Simulation summary

formula, symmetry, system, theory, remark, result, measured
CoPd, "P3m1, trigonal", -, DFT (LDA), -, magnetization M 1.05 μB/atom, "CoPd (alloy, Fm-3m): saturation moment per atom = 1.165 μB (magnetic induction)"
Ni6Pt3Fe2Mn, "Pmm2, orthorhombic", +1.2% biaxial strain parallel to (100), LAK, -, magnetization M 1.35 μB/atom, -
Sn3Na, "Pm-3m, cubic", "uniaxially strained by +2.4% along [001], zero transverse strain", DFT (LDA), doubtful, Fermi velocity averaged over the Fermi surface 7.189 10⁵ m/s, -
TaWCN, Pmm2, "+3% uniaxial strain along [001], other dimensions held", DFT-PBE, -, DOS within ~0.2 eV of EF 0.100 states/eV per atom; energy relative to the unstrained structure 18.53 meV atom⁻¹; longitudinal stress in uniaxial tension (+) or compression (−) 17.89 GPa, -
MoTe2, -, "sheet, +2.4% biaxial strain in its plane", HSE06@PBE, -, calculated bandgap 1.51 eV, -
TiGe2O6, "C2, monoclinic", -3% biaxial strain parallel to (010), DFT-PBE, -, largest Ge–ligand distance in the first coordination shell 1.773 Å; εzz (z normal to the (010) plane) 1.325 %, -
BaSrZr2O6, P4/mmm, -0.8% biaxial strain in the (110) plane, DFT-PBE, -, volume 14.7 Å3/atom, -
rhombohedral perovskite AlBiO3, -, -2% biaxial strain parallel to (0001), CHGNet 0.3.0+D3(BJ) (machine-learned potential), -, energy relative to the unstrained structure 6.507 meV atom⁻¹; mean in-plane stress σ∥ (positive = tensile) -5.132 GPa, -
NiPS3, "C2/m, monoclinic", "+3% biaxial strain in (001), no Poisson relaxation", vdW-DF-cx, -, largest on-site spin moment 1.045 μB, "unstrained NiPS3 (C2/m): ordered moment = 1.05 μB (for Ni, by neutron diffraction)"
ordered Ba0.5Ca0.5ZrO3, "P4/mmm, tetragonal", at the lattice parameters of SrCaZr2O6, DFT-PBE, -, calculated bandgap 3.28 eV, -
MgCd4S4Se, I-4m2, -, PET-OMAD-S (machine-learned potential), -, compression modulus 57 GPa, -
ordered Ga0.625Al0.375As, "P3m1, trigonal", "P3m1-ordered, unlike-pair fraction 38%", PET-MAD-S 1.6 (machine-learned potential), -, "E − E(P3m1 order, 25% unlike pairs) 0.351 meV atom⁻¹", -
Ti2LaLiO6, "I-42m, tetragonal", at 9 gigapascals, DFT (r2SCAN), doubtful, reciprocal of the direction-averaged inverse hole effective mass 2.677 m_0, -
FeMo2, P-3m1, P-3m1 order with 67% unlike pairs, PET-OMat-S (machine-learned potential), -, formation energy per atom 0.16 eV per atom, -
BiNbLi2O6, "R3, rhombohedral", -, SevenNet-0 (machine-learned potential), without LO-TO splitting, top zone-centre optical mode 681 cm⁻¹, -
Ni3Pd2PtCo2, "Pmm2, orthorhombic", -, DFT-PBE, -, DOS within ~0.2 eV of EF 1.418 states/eV per atom; spin polarization P close to the Fermi level -77.02 %; largest on-site spin moment 1.913 μB, -
Pd3Gd, "Pm-3m, cubic", +1.6% biaxial strain parallel to (110), DFT-PBE, -, magnetization M 1.82 μB/atom, "unstrained Pd3Gd (cubic AuCu3 type, Pm-3m): saturation moment per atom = 1.75 μB (1.8 K, isothermal magnetisation)"
Ir2ThSi2, "P4/nmm, tetragonal", +1.5% biaxial strain parallel to (001), DFT-PBEsol, -, lowest zone-center optical phonon frequency (negative if imaginary) 76.58 cm⁻¹, -
PbBaGe2O6, "P4/mmm, tetragonal", -, DFT-PBEsol, -, density ρ 8.324 g/cm^3; mean nearest-neighbour distance 2.092 Å; lattice parameter a 3.884 Å; c 7.747 Å; mean Ge-site bond distance (CN = 6) 1.940 Å, -
LiInIr4O8, F-43m, +1% biaxial strain in the (001) plane, DFT-PBE, -, density ρ 9.511 g/cm^3; mean nearest-neighbour distance 2.099 Å; distance from lithium to the closest atom in its first coordination shell 2.185 Å; largest Li–ligand distance in the first coordination shell 2.185 Å; εzz (z normal to the (001) plane) -1.233 %, -
NiCo5W2Ti2, "P4/mmm, tetragonal", -, DFT-PBEsol, doubtful: it includes the strain energy of another functional's geometry, formation energy per atom -0.07 eV per atom, -
TaNb2C3, Immm, -, MACE-MPA-0 (machine-learned potential), -, lowest zone-center optical phonon frequency (negative if imaginary) 117.5 cm⁻¹, -
TlCo2Tm2, "Pmc2_1, orthorhombic", -, DFT-PBE, -, formation energy per atom -0.21 eV per atom, -
Ni4Pt2FeMn, "C2/m, monoclinic", +1.5% uniaxial strain parallel to [001], DFT-PBE, -, DOS within ~0.2 eV of EF 0.706 states/eV per atom; spin polarization P close to the Fermi level -42.17 %; largest on-site spin moment 3.420 μB; energy relative to the unstrained structure 2.043 meV atom⁻¹; longitudinal stress in uniaxial tension (+) or compression (−) 3.651 GPa, -
Sr2KAsBr2, "P-6m2, hexagonal", -, PBE+D2, -, volume 34.4 Å3/atom, -
CoAgAl, I4mm, -, MACE-MPA-0 (machine-learned potential), without LO-TO splitting, top zone-centre optical mode 269 cm⁻¹, -
Ga5AlN6, R3, -, GFN1-xTB (tight binding), -, compression modulus 98 GPa, -
CdMnPI, Cm, -2% biaxial strain in the (001) plane, DFT (LDA), -, magnetization M 0.00 μB/atom, -
NiAs-type BaO, P63/mmc, +0.5% biaxial strain in the (0001) plane, PBE+D3(BJ), -, volume 20.9 Å3/atom, -
Ge3P4, "P6_3/m, hexagonal", -, DFT-PBE, doubtful: it includes the strain energy of another functional's geometry, formation energy per atom 0.24 eV per atom, -
ordered In0.25Ga0.25Al0.5N, "I-42m, tetragonal", shear strain of +2.25% between the [100] and [001] directions, mBJ, -, calculated bandgap 2.76 eV, -
InNO4, "P3_221, trigonal", -1% uniaxial strain parallel to [11-20], SevenNet-0 (machine-learned potential), -, volume 11.1 Å3/atom, -